Calculated properties

[PBEsol] RbKLi2Cd2Te4 (C222) (remark: without LO-TO splitting): top zone-centre optical mode = 301 cm^-1
[PET-OMat-S+D3(BJ) (machine-learned potential)] monoclinic LiTaI₆ (C2/m) (remark: without LO-TO splitting): top zone-centre optical mode = 257 cm^-1
[PBEsol] anatase-type ZrO₂ (I4₁/amd) (remark: without LO-TO splitting): top zone-centre optical mode = 618 cm^-1 [experiment: ZrO2 (monoclinic, P21/c): highest zone-centre phonon = 753 cm⁻¹ (powder, Raman spectroscopy)]
[r2SCAN] tetragonal MgCoSn (P4/nmm) (remark: doubtful; without LO-TO splitting): top zone-centre optical mode = 255 cm^-1
[rVV10] triclinic C₆H₁₇PN₂O₅ (P1̄) (remark: doubtful: the cell isn't fully relaxed; without LO-TO splitting): top zone-centre optical mode = 3192 cm^-1
[PET-OMat-S (machine-learned potential)] tetragonal FeRh₄AuGa₂ (P4/mmm) (remark: without LO-TO splitting): top zone-centre optical mode = 238 cm^-1
[PET-OMat-S (machine-learned potential)] rhombohedral MnRh₂Al₄ (R3̄m) (remark: without LO-TO splitting): top zone-centre optical mode = 350 cm^-1
[r2SCAN] LuNi2 (Fd-3m), on the lattice of ScNi2 (remark: without LO-TO splitting): top zone-centre optical mode = 337 cm^-1
[r2SCAN] cubic YNi₂ (Fd3̄m) (remark: without LO-TO splitting): top zone-centre optical mode = 252 cm^-1
[CHGNet 0.3.0 (machine-learned potential)] rhombohedral ZnMn₂CrO₆ (R3) (remark: without LO-TO splitting): top zone-centre optical mode = 480 cm^-1
[r2SCAN] cubic UV₂ (Fd3̄m) (remark: without LO-TO splitting): top zone-centre optical mode = 331 cm^-1
[PBEsol] CuAu-type CuInS₂ (remark: without LO-TO splitting): top zone-centre optical mode = 304 cm^-1 [experiment: CuInS2 (I-42d): highest zone-centre phonon = 328 cm⁻¹ (infrared spectroscopy)]
[PBEsol] KSrGeO3F (P-6m2) (remark: without LO-TO splitting): top zone-centre optical mode = 833 cm^-1
[PBEsol] monoclinic Ba₄PtAu (C2/m) (remark: without LO-TO splitting): top zone-centre optical mode = 103 cm^-1
[PET-MAD-S 1.6 (machine-learned potential)] ScPd6Si2 (P-62m) (remark: without LO-TO splitting): top zone-centre optical mode = 294 cm^-1
[PET-OMAD-S+D3(BJ) (machine-learned potential)] orthorhombic TaNb₂VN₄ (Pmm2), +2% equibiaxial strain in (001) (remark: without LO-TO splitting): top zone-centre optical mode = 628 cm^-1
[GFN1-xTB (tight binding)] cubic Pd₇Ge (Fm3̄m) (remark: without LO-TO splitting): top zone-centre optical mode = 211 cm^-1
[rVV10] K2PdHg2Cl8 (C2/m) (remark: without LO-TO splitting): top zone-centre optical mode = 321 cm^-1
[SevenNet-l3i5 (machine-learned potential)] rhombohedral HgGaSbS (R3m) (remark: without LO-TO splitting): top zone-centre optical mode = 274 cm^-1
[MACE-MPA-0 (machine-learned potential)] CoGa2 (Fddd) (remark: without LO-TO splitting): top zone-centre optical mode = 275 cm^-1
[HSE06] hexagonal Hf₂GaN (P6₃/mmc) (remark: without LO-TO splitting): top zone-centre optical mode = 548 cm^-1
[PBEsol] trigonal Sc₂N₃ (P3̄m1), lattice parameters set to U₂N₃ values (remark: without LO-TO splitting): top zone-centre optical mode = 371 cm^-1
[SevenNet-l3i5+D3(BJ) (machine-learned potential)] rhombohedral C₄F₆ (R3̄m), +3% equibiaxial strain in (0001) (remark: without LO-TO splitting): top zone-centre optical mode = 2078 cm^-1
[rev-vdW-DF2] cubic YSn₃ (remark: without LO-TO splitting): top zone-centre optical mode = 140 cm^-1